Computed values

1. K2HgSiTe4 (I-42m, tetragonal): r2SCAN electron effective mass 0.34 electron masses
2. ordered Mg0.25Cd0.25Hg0.5Se (P3m1, trigonal), -2% biaxial strain in the (0001) plane: SOGGA volume 27.3 Å³ per atom
3. CoNiPt2 (P-6m2, hexagonal): PBEsol formation energy -0.01 eV per atom
4. W2MoTiTe8 (P3m1): rev-vdW-DF2 density of states within about 0.4 eV of the Fermi level 0.329 states/eV per atom
5. ordered FeCoSi0.25Ge0.75 (Cc, monoclinic): HSE06 (remark: doubtful: it includes the strain energy of another functional's geometry) energy relative to the Pm order -5.301 meV/atom
6. Ru7Pt (Fmm2), +1% uniaxial strain along [010]: r2SCAN lattice constant a 5.421 Å, lattice constant b 8.684 Å, lattice constant c 9.394 Å, density 13.56 g/cm³, mean distance to the nearest neighbour 2.660 Å, shortest distance from Ru to its first shell of neighbours 2.653 Å
7. CO2 (carbon dioxide) (P4_2/mnm, tetragonal), at 2 GPa: r2SCAN calculated smallest direct gap 7.757 eV
8. ordered Hf0.75Ti0.25TaSi (Amm2, orthorhombic), -3% uniaxial strain along [010]: HSEsol calculated band gap 0.00 eV
9. LaFeO3 (lanthanum ferrite) (Imma, orthorhombic): HSE06 (remark: doubtful: it includes the strain energy of another functional's geometry) formation energy -2.68 eV per atom; vs experiment: LaFeO3 (Pnma): formation enthalpy -1374 kJ/mol, or -2.848 eV/atom (298 K)
10. Rh2HgGa (P4_2/mmc, tetragonal): r2SCAN (remark: doubtful) density of states within about 0.4 eV of the Fermi level 0.446 states/eV per atom
11. Zr2N2BrI (Pmm2): r²SCAN+D3(BJ) electron effective mass 0.47 electron masses
12. SnSeO (P3_1, trigonal), +1% biaxial strain in the (0001) plane: r2SCAN electron effective mass 0.29 electron masses
13. Sn4CGe3 (P3m1, trigonal), +5.4% shear strain between [0001] and [1-100]: HSE06 calculated band gap 0.00 eV
14. C2H5Cl (P21/c), at 3 GPa: LDA calculated band gap 5.01 eV
15. Ag2SiTe3 (Imm2, orthorhombic): PBEsol bulk modulus 50 GPa
16. Hf3Co2Pt2Si5 (Pmm2, orthorhombic): MACE-MPA-0 (machine-learned potential) lowest optical phonon at the zone centre (negative if imaginary) 67.93 cm⁻¹
17. YAu4Ag2 (I4/mmm, tetragonal), +1% biaxial strain in the (001) plane: PET-MAD-S 1.6 (machine-learned potential) energy relative to the unstrained cell 2.085 meV/atom, mean in-plane stress, positive in tension 1.663 GPa
18. Cd5BeS5Se (Cm, monoclinic): PET-OMat-S+D3(BJ) (machine-learned potential) formation energy -0.68 eV per atom
19. CsIrF6 (R-3m): r2SCAN density 4.981 g/cm³, mean distance to the nearest neighbour 2.049 Å, lattice constant a 8.022 Å, lattice constant c 7.880 Å, mean distance from the Cs site to its 12 nearest neighbours 3.165 Å
20. C20H17ClN2O4 (P1, triclinic), at 3 GPa: rVV10 (remark: doubtful) hole mass (harmonic mean over directions) 2.465 m_e
21. PbMg2As2O8 (R-3, rhombohedral): revM06 calculated band gap 7.21 eV
22. V2Sb (I4/mmm): PET-OMat-S (machine-learned potential) shear modulus (Hill average) 59.70 GPa, Young's modulus (Hill average) 157.7 GPa, elastic constant C11 219.5 GPa, elastic constant C12 101.2 GPa, elastic constant C13 107.9 GPa, elastic constant C33 248.7 GPa
23. CaAu5Si2 (Immm, orthorhombic): HSE06 density of states within about 0.2 eV of the Fermi level 0.256 states/eV per atom
24. YSc2InN (P4/mmm, tetragonal): MACE-MPA-0 (machine-learned potential) volume 19.5 Å³ per atom
25. Co3Cu4 (R3m, rhombohedral): PBEsol density of states within about 0.2 eV of the Fermi level 0.665 states/eV per atom, spin polarisation near the Fermi level -49.02 %, largest spin moment on one atom 1.617 μB
26. NiPtBi3 (P2_1/m, monoclinic), at 6 GPa: PBEsol volume 21.3 Å³ per atom
27. Sc4RhCo3 (P4/mmm): PBEsol formation energy -0.52 eV per atom
28. ordered BeGeP0.5Sb0.5As (P1, triclinic), P1 order with 58% unlike pairs: MACE-MPA-0 (machine-learned potential) formation energy -0.11 eV per atom
29. Ag7Ga2 (P-3m1, trigonal), +2% uniaxial strain along [0001]: r²SCAN-L volume 17.7 Å³ per atom
30. TiCo4Pt (F-43m, cubic): revTPSS (remark: doubtful) density of states within about 0.2 eV of the Fermi level 1.411 states/eV per atom, spin polarisation near the Fermi level -69.81 %, largest spin moment on one atom 1.565 μB
31. Pd8Mn (I4/mmm, tetragonal), spins ferromagnetic: HSE06 calculated band gap 0.00 eV
32. KErS2 (P6_3/mmc, hexagonal): CHGNet 0.3.0 (machine-learned potential) elastic constant C44 14.76 GPa, Poisson's ratio (Hill average) 0.336, longitudinal speed of sound in a polycrystal 3.746 km/s, transverse speed of sound in a polycrystal 1.861 km/s, elastic Debye temperature 210.2 K